First-principles data

Sb2SeTe2, two-dimensional (2D) nanosheet, uniaxial Δa/a0 = +1%, with a the shortest lattice vector by r2SCAN => calculated electronic band gap 0.81 eV
copper indium gallium oxide Cu2InGaO4 [P2/m], uniaxial strain ∥ [100]: -2% by r2SCAN => calculated electronic band gap 1.07 eV
Sn2Pt2S7Se [P3m1], -2.25% biaxial strain in the (0001) plane by HSE06@PBE (remark: doubtful: the step to a band edge, which was taken from another method's bands, may not hold here) => calculated electronic band gap 1.21 eV
CeIr2Ga2 [I4/mmm] by LDA => calculated electronic band gap 0.00 eV
cadmium zinc telluride CdZnTe2 [P3m1], biaxial ε∥ = -3%, (0001) plane by LDA => calculated electronic band gap 0.72 eV
zirconium silicate [P-6m2] by HSE06 => calculated electronic band gap 6.36 eV [measured: ZrSiO4 (I41/amd): band gap 7.1 eV (estimate from synchrotron-excited luminescence spectra)]
2H-copper aluminum oxide, biaxial ε∥ = -1%, (0001) plane by PBE+D4+U => calculated electronic band gap 2.33 eV
sulvanite-type copper tantalum selenide by PBE0 => calculated electronic band gap 3.26 eV [measured: band gap 2.35 eV (sulvanite)]
lead chloride [P63mc] by rVV10 => calculated electronic band gap 3.37 eV [measured: PbCl2 (Pnma): band gap 4.86 eV (probably a direct gap, at an unstated temperature, from optical spectra, on microcrystals embedded in NaCl)]
Sr2ZrSnO6 [P4/mmm] by HSE06@PBE => calculated electronic band gap 5.46 eV
hafnium tungsten molybdenum nitride HfW2MoN4 [P-3m1], biaxial ε∥ = +1.2%, (11-20) plane by PBE => calculated electronic band gap 0.00 eV
Sc-Zr-Pt compound ScZrPt4 [F-43m] by rSCAN => calculated electronic band gap 0.00 eV
lead calcium zirconium oxide PbCaZr2O6 [P4/mmm] by LAK => calculated electronic band gap 3.37 eV
hafnium titanium nitride Hf5TiN6 [P4/mmm], uniaxial strain ∥ [100]: +1% by PBE => calculated electronic band gap 0.00 eV
zinc scandium oxide ZnSc2O4 [Fd-3m], biaxial ε∥ = +1%, (001) plane by B3LYP => calculated electronic band gap 5.16 eV
BiYO2Te [I4mm] by GLLB-SC => calculated electronic band gap 2.00 eV
tantalum indium sulfide TaInS2 [P-6m2], uniaxial strain ∥ [1-100]: +0.5% by PBE => calculated electronic band gap 0.00 eV
GeSiO4 [Fmmm], under 6 GPa pressure by PBE => calculated electronic band gap 4.03 eV
c-zirconia by PBE0@PBE => calculated electronic band gap 6.14 eV [measured: band gap 5.8 eV (cubic fluorite, indirect)]
BiSb3S3Te3 [R3m] by LDA => calculated electronic band gap 0.27 eV
wurtzite cadmium sulfide by WC => calculated electronic band gap 1.00 eV [measured: band gap 2.42 eV (hexagonal)]
titanium molybdenum nitride TiMoN2 [P3m1], biaxially strained by -4.5% in the (10-10) plane, cell otherwise fixed by SCAN => calculated electronic band gap 0.00 eV
Pt-Cu-Ga compound PtCu2Ga2 [R3m] by r2SCAN => calculated electronic band gap 0.00 eV
TiPbPBr, two-dimensional (2D) nanosheet by PBEsol => calculated electronic band gap 0.00 eV
Bi2InSbS6, sheet by PBEsol+D3 => calculated electronic band gap 0.99 eV
Ca2SeSO6 [Pmn21], biaxial ε∥ = +1.2%, (001) plane by HSE06@PBE => calculated electronic band gap 5.78 eV
SiGe [Pmma] by PBEsol => calculated electronic band gap 0.30 eV [measured: Si0.5Ge0.5 (alloy, amorphous): optical gap 1.43 eV (film, hydrogenated a-Si,Ge:H, about 50 at.% Ge, magnetron sputtered, Tauc plot)]
Sn2Ge2SSe3 [Pm], shear strain of +1.8% between the [010] and [001] directions by HSE06@PBE => calculated electronic band gap 1.07 eV
W-Mn compound W3Mn [Pm-3n], at the lattice parameters of W3Re by PBE => calculated electronic band gap 0.00 eV
lead titanium hafnium oxide Pb2TiHfO6 [Pmm2], biaxial ε∥ = -1%, (001) plane by GLLB-SC => calculated electronic band gap 3.88 eV
magnesium cadmium zinc oxide Mg2CdZnO4 [P3m1], 10% unlike-species pairs, P3m1 ordering by HSE06@PBE => calculated electronic band gap 2.26 eV
thallium rubidium tin iodide TlRbSn2I6 [P4/mmm] by r2SCAN => calculated electronic band gap 0.57 eV